First-principles data

In experiments on unstrained CuAl2 (I4/mcm), the resistivity is 6 μΩ cm. r²SCAN gives CuAl2 (copper dialuminide) (P-3m1) (at the lattice parameters of NiAl2) a resistivity ρ at 300 K of 4.0 μΩ·cm.
r²SCAN predicts that TiMoCu2 (P-6m2) (at the lattice parameters of TiTaCu2) (remark: doubtful) has a Fermi velocity averaged over the Fermi surface of 2.645 10⁵ m/s.
PBEsol gives Na2HgO2 (I4/mmm) ((001) plane strained biaxially by -4.5%, remaining dimensions unchanged) an average electron effective mass of 0.56 m_e.
PBEsol on HSE06 bands + spin-orbit coupling gives ScInN2 (P3m1) an orientation-averaged electron mobility at room temperature of 622.0 cm²/Vs, a basal-plane electron mobility at room temperature of 762.1 cm²/Vs, an electron mobility along the c axis at room temperature of 341.8 cm²/Vs, a one-third of the trace of the hole mobility tensor at room temperature of 16.76 cm²/Vs, a hole drift mobility μ_p (⊥ c, T = 300 K) of 25.03 cm²/Vs and a mobility of holes in the c direction at room temperature of 0.211 cm²/Vs.
PET-OMAD-S (machine-learned potential) predicts that A15 Ta3Au (Pm-3n) has a bulk modulus of 195 GPa.
When ZnO (P63mc) is measured, the shear modulus is 44.2 GPa and the Young's modulus is 123 GPa. When ZnO (wurtzite, P63mc) is measured, the hole mass is 0.59 m_e (single value). PBEsol gives ZnO (F-43m) a m_h* (harmonic average over directions) of 0.328 m_e, a Voigt–Reuss–Hill shear modulus of 39.57 GPa, an E_VRH of 108.8 GPa, a C11 of 170.6 GPa and a C12 of 132.4 GPa.
PBEsol on HSE06 bands + spin-orbit coupling gives ZnSiN2 (R-3m) (remark: doubtful) an orientation-averaged electron mobility at room temperature of 141.1 cm²/Vs, a basal-plane electron mobility at room temperature of 136.6 cm²/Vs, an electron mobility along the c axis at room temperature of 149.9 cm²/Vs, a μ_n (∥ stress, 300 K) of 136.6 cm²/Vs and an average μ_e perpendicular to the stress direction at room temperature of 143.3 cm²/Vs.
rev-vdW-DF2 predicts that B2PSb (R3m) (ε_biax = +2% in the (0001) plane) has an E(ε) − E(0) of 10.93 meV atom⁻¹ and an average in-plane stress (σ_xx + σ_yy)/2 (tensile > 0) of 5.565 GPa.
SevenNet-0 (machine-learned potential) predicts that Hf2CO (P-3m1) has a C44 of 53.74 GPa, a polycrystalline Poisson's ratio ν (Hill average) of 0.331, an isotropic aggregate V_P of 4.621 km/s, a polycrystalline transverse sound velocity of 2.324 km/s and a Θ_D (elastic) of 336.2 K.
PBEsol gives Ru2IrNi (P3m1) a resistivity ρ at 300 K of 9.5 μΩ·cm.
As measured, Ba2ZnN2 (I4/mmm) has a volume of 22.51 Å³/atom (diffraction). PBE predicts that Ba2ZnN2 (I4/mmm) has a cell volume per atom of 22.9 Å³ per atom.
r²SCAN predicts that perovskite potassium magnesium fluoride (Pm-3m) (at a pressure of 3 GPa) (remark: doubtful) has a m_h* (harmonic average over directions) of 2.463 m_e.
WC gives VGeSi (P4/nmm) a DOS near E_F (about ±0.2 eV) of 0.416 states/eV per atom.
Measurements on BaSe (Fm-3m) at ambient pressure find a band gap of 3.7 eV. WC predicts that B1 barium selenide (at a pressure of 1.5 GPa) has a theoretical energy gap of 1.77 eV.
LDA gives NbSiC2 (P3m1) a cell volume per atom of 11.9 Å³ per atom.
LDA predicts that rock-salt lanthanum antimonide (Fm-3m) (ε_biax = -3% in the (001) plane) has a Fermi velocity averaged over the Fermi surface of 5.699 10⁵ m/s, an E(ε) − E(0) of 35.04 meV atom⁻¹ and an average in-plane stress (σ_xx + σ_yy)/2 (tensile > 0) of -6.105 GPa.
PBEsol gives LiNO3 (lithium nitrate) (R-3c) (ε_biax = +1.6% in the (0001) plane) an ε_⊥ (normal to the (0001) plane) of -0.735 %.
PBEsol predicts that Ti2Cd (I4/mmm) has an E_form of -0.10 eV per atom.
Experimentally, ScPt3 (Pm-3m) has a volume of 15.45 Å³/atom (diffraction). optB88-vdW gives Cu3Au-type ScPt3 a cell volume per atom of 16.1 Å³ per atom.
r²SCAN predicts that GaB2N2P (I-4m2) (ε_biax = +2.4% in the (001) plane) has a m_h* (harmonic average over directions) of 0.360 m_e, an E(ε) − E(0) of 13.31 meV atom⁻¹ and an average in-plane stress (σ_xx + σ_yy)/2 (tensile > 0) of 9.087 GPa.
revTPSS predicts that cubic lithium antimonide (-1% [111] uniaxial strain) has an E(ε) − E(0) of 1.370 meV atom⁻¹ and an applied uniaxial stress (σ > 0 for tension) of -1.098 GPa.
In the lab, unstrained InP (cubic (-43m), F-43m) shows a band gap of 1.35 eV. GW (G₀W₀@PBE) gives cubic indium phosphide (F-43m) (ε_biax = +1% in the (111) plane) a theoretical energy gap of 1.12 eV.
Experiment gives MgO (Fm-3m) a volume of 9.34 Å³/atom (diffraction). r²SCAN gives MgO (magnesium oxide) (Fm-3m) a cell volume per atom of 9.2 Å³ per atom.
LDA gives wurtzite ZnS (P63mc) (-0.75% biaxial strain in the (0001) plane) an E(ε) − E(0) of 1.121 meV atom⁻¹ and an average in-plane stress (σ_xx + σ_yy)/2 (tensile > 0) of -1.299 GPa.